| Compound | Symmetry | System | Theory | Remark | Result | experiment |
|---|---|---|---|---|---|---|
| Ag$_3$In$_4$Sn | Pm, #6 | - | DFT-PBEsol | - | DOS within ~0.2 eV of E$_F$ 0.371 states/eV per atom | - |
| Ti$_3$Ta$_3$C$_4$Si$_2$ | P3m1, #156 | (0001)-plane biaxial strain: -0.8% | DFT-PBE | - | (0001) out-of-plane strain 0.794 % | - |
| silver arsenide | Pm$\bar{3}$m, #221 | - | DFT-PBE | - | polycrystalline Poisson's ratio ν (Hill average) 0.379; longitudinal sound speed in the polycrystalline material 3.629 km/s; aggregate shear-wave velocity V$_S$ 1.603 km/s; elastic-constant Debye temperature T$_D$ 203.8 K | - |
| ZrHfMo$_4$N$_6$ | P$\bar{3}$m1, #164 | - | SevenNet-0 (machine-learned potential) | - | compression modulus 367 GPa | - |
| Gd$_2$AuSn$_4$ | P$\bar{4}$m2, #115 | uniaxially strained by +1.2% along [100] | DFT-PBEsol | - | DOS within ~0.2 eV of E$_F$ 0.526 states/eV per atom; spin polarization near E$_F$ -20.93 %; largest atomic spin magnetic moment 6.794 Bohr magnetons; ΔE vs. the undeformed cell 0.574 meV atom⁻¹; uniaxial stress (tension positive) 0.646 GPa | - |
| ZnSnO3 | R32 | - | HSE06@PBE | - | calculated bandgap energy 2.99 eV | ZnSnO3 (R-3): optical gap 3.7 eV (at an unstated temperature, by optical absorption) |
| niobium diselenide | - | two-dimensional crystal, in-plane uniaxial ε = +2.4%, ⊥ shortest lattice translation | revPBE | - | DOS within ~0.2 eV of E$_F$ 0.941 states/eV per atom; ΔE vs. the undeformed cell 4.518 meV atom⁻¹; uniaxial stress (tension positive) 1.769 N/m | - |
| YSc$_2$GaN$_4$ | C2/m, #12 | uniaxially strained by -1.2% along [001] | MACE-MPA-0 (machine-learned potential) | - | ΔE vs. the undeformed cell 1.480 meV atom⁻¹; uniaxial stress (tension positive) -3.307 GPa | - |
| In4Ga2As3Sb3 | Amm2 | - | DFT-PBEsol | - | calculated bandgap energy 0.00 eV | - |
| O3-type sodium cobalt oxide | - | - | DFT (LDA) | - | c$_{33}$ 244.3 GPa; c$_{44}$ 86.38 GPa; polycrystalline Poisson's ratio ν (Hill average) 0.249; longitudinal sound speed in the polycrystalline material 7.562 km/s; aggregate shear-wave velocity V$_S$ 4.371 km/s; elastic-constant Debye temperature T$_D$ 697.6 K | - |
| ordered Mg$_{0.6}$Zn$_{0.4}$O | C2/m, #12 | - | GLLB-SC | doubtful | hole eff. mass (directional harmonic avg.) 1.103 m_0 | - |
| NbWTe4 | - | ultrathin sheet, uniaxial ε = +3% along the shortest lattice translation | DFT (LDA) | doubtful: the average over energy may be far from the value at the Fermi level itself, and can even change the other way | DOS within ~0.2 eV of E$_F$ 0.707 states/eV per atom | - |
| B2 YRh | - | - | PET-MAD-S 1.6 (machine-learned potential) | - | volume per atom 19.9 Å^3/atom | volume 19.77 Å³/atom (diffraction) |
| MnFePdPt | Pmm2, #25 | fixed MnFePdNi cell | RPBE | - | magnetization M 1.88 μ_B/atom | - |
| B2 LuAu | Pm$\bar{3}$m, #221 | (001)-plane biaxial strain: +2% | DFT (LDA) | - | mean carrier speed at the Fermi energy 6.873 10⁵ m/s | - |
| LuScTa$_2$O$_8$ | P2, #3 | (001)-plane biaxial strain: -0.75% | DFT-PBEsol | - | unit-cell edge length a 4.852 Å; unit-cell parameter b 5.635 Å; c-axis length 5.177 Å; volumetric mass density 8.335 g cm⁻³; avg. NN distance r$_{NN}$ 1.959 Å; d$_{min}$(Sc–first shell) 2.092 Å | - |
| niobium monocarbide | P$\bar{6}$m2, #187 | - | DFT-PBEsol | - | c$_{13}$ 145.6 GPa; c$_{33}$ 719.6 GPa; c$_{44}$ 46.07 GPa; polycrystalline Poisson's ratio ν (Hill average) 0.337; longitudinal sound speed in the polycrystalline material 7.465 km/s; aggregate shear-wave velocity V$_S$ 3.705 km/s | NbC (Fm-3m): Poisson's ratio 0.22 (298 K) |
| Sn$_3$S$_2$Se | P$\bar{3}$m1, #164 | - | RPBE+SOC | doubtful: it includes the strain energy of another functional's geometry | enthalpy of formation -0.31 eV atom⁻¹ | - |
| Hf$_2$ZrGeO$_8$ | P$\bar{4}$m2, #115 | at a pressure of 1.5 GPa | AM05+U | - | volume per atom 10.7 Å^3/atom | - |
| PbPt$_2$S$_2$Te | P$\bar{4}$m2, #115 | (100)-plane biaxial strain: +0.8% | PET-OMAD-S (machine-learned potential) | - | ΔE vs. the undeformed cell 1.016 meV atom⁻¹; half-trace of the in-plane stress tensor (compression negative) 0.820 GPa | - |
| LaYO3 | P-3m1 | - | hybrid DFT (HSE06) | - | calculated bandgap energy 5.50 eV | - |
| ordered RuGe$_{0.25}$Si$_{0.75}$ | R3, #146 | (0001)-plane biaxial strain: +3% | DFT (r2SCAN) | - | volume per atom 14.0 Å^3/atom | - |
| HfGeSi4O12 | C2 | - | MACE-MPA-0+D3(BJ) (machine-learned potential) | - | compression modulus 30 GPa | - |
| Ni$_2$Cu$_3$Al$_3$ | P4mm, #99 | - | MACE-MPA-0 (machine-learned potential) | - | volume per atom 12.6 Å^3/atom | - |